Simulation summary

crystal  symmetry  theory  result  measured
CCl3F3Ge  C2/m, #12  HSE06+D3  density 2.245 g/cm³; mean distance to the nearest neighbour 1.712 Å; lattice constant a 12.13 Å; lattice constant b 9.459 Å; lattice constant c 6.401 Å; β of the conventional cell 92.22 °  -
CdPb4S5  I4/mmm, #139  HSE06  density 7.087 g/cm³; mean distance to the nearest neighbour 2.719 Å; lattice constant a 4.192 Å; lattice constant c 29.37 Å; mean distance from the S site to its 6 nearest neighbours 2.957 Å  -
In2AlGa5P6Bi2  Pm, #6  r2SCAN  density 5.155 g/cm³; mean distance to the nearest neighbour 2.436 Å; lattice constant a 7.076 Å; lattice constant b 4.090 Å; lattice constant c 13.66 Å; β of the conventional cell 99.99 °  -
TlVF6  R-3, #148  PBEsol  density 4.356 g/cm³; mean distance to the nearest neighbour 1.911 Å; lattice constant a 5.576 Å; lattice constant c 15.69 Å; mean distance from the V site to its 6 nearest neighbours 1.785 Å  a = 7.53 Å (powder XRD)
Ge3SnS2Se2  Pmm2, #25  r2SCAN  density 4.976 g/cm³; mean distance to the nearest neighbour 2.584 Å; lattice constant a 3.846 Å; lattice constant b 5.664 Å; lattice constant c 8.559 Å; mean distance from the Ge site to its 6 nearest neighbours 2.865 Å  -
Sr3Bi2S6  R-3m, #166  HSE06+D3  density 4.923 g/cm³; mean distance to the nearest neighbour 2.883 Å; lattice constant a 4.140 Å; lattice constant c 59.53 Å; mean distance from the S site to its first shell of neighbours 2.933 Å  -
Ba4Li8SnBiAs6  I-42m, #121  r2SCAN  density 4.988 g/cm³; mean distance to the nearest neighbour 2.783 Å; lattice constant a 6.357 Å; mean distance from the Li site to its first shell of neighbours 2.726 Å  -
Au4AgSn  Cmmm, #65  r2SCAN  density 15.12 g/cm³; mean distance to the nearest neighbour 2.899 Å; lattice constant a 5.046 Å; lattice constant b 8.835 Å; lattice constant c 4.999 Å; mean distance from the Sn site to its 14 nearest neighbours 3.100 Å  -
Ti3Pt3Si2Ge  P-6, #174  r2SCAN  density 10.49 g/cm³; mean distance to the nearest neighbour 2.503 Å; lattice constant a 6.454 Å; lattice constant c 3.765 Å; mean distance from the Pt site to its 4 nearest neighbours 2.473 Å  -
Sr2CoPd3Ge4  P-4m2, #115  PBEsol  density 7.476 g/cm³; mean distance to the nearest neighbour 2.648 Å; lattice constant a 4.265 Å; lattice constant c 10.31 Å; mean distance from the Ge site to its first shell of neighbours 2.503 Å  -
NaInP  P-1  PBEsol  density 3.956 g/cm³; mean distance to the nearest neighbour 2.703 Å; lattice constant a 4.040 Å; lattice constant b 5.564 Å; lattice constant c 6.886 Å; mean distance from the P site to its first shell of neighbours 2.891 Å  -
TiNb3Co7Ag  R3m, #160  PBEsol  density 9.196 g/cm³; mean distance to the nearest neighbour 2.436 Å; lattice constant a 4.728 Å; lattice constant c 23.70 Å; mean distance from the Ag site to its 6 nearest neighbours 2.489 Å  -
Ni2Pd2Sn3  Amm2, #38  PBEsol  density 9.368 g/cm³; mean distance to the nearest neighbour 2.622 Å; lattice constant a 3.896 Å; lattice constant b 3.683 Å; lattice constant c 16.96 Å; mean distance from the Pd site to its first shell of neighbours 2.765 Å  -
WAlSe4  Cmmm, #65  r2SCAN  density 6.490 g/cm³; mean distance to the nearest neighbour 2.481 Å; lattice constant a 8.351 Å; lattice constant b 8.923 Å; lattice constant c 3.617 Å; mean distance from the Se site to its 3 nearest neighbours 2.527 Å  -
Sc4BiTe3  Pmmm, #47  r2SCAN  density 6.162 g/cm³; mean distance to the nearest neighbour 2.960 Å; lattice constant a 4.187 Å; lattice constant b 5.928 Å; lattice constant c 8.376 Å; mean distance from the Te site to its 6 nearest neighbours 2.962 Å  -
Cd5Hg2S6Se  R3m, #160  r2SCAN  density 5.604 g/cm³; mean distance to the nearest neighbour 2.561 Å; lattice constant a 4.197 Å; lattice constant c 71.95 Å; mean distance from the Hg site to its 4 nearest neighbours 2.596 Å  -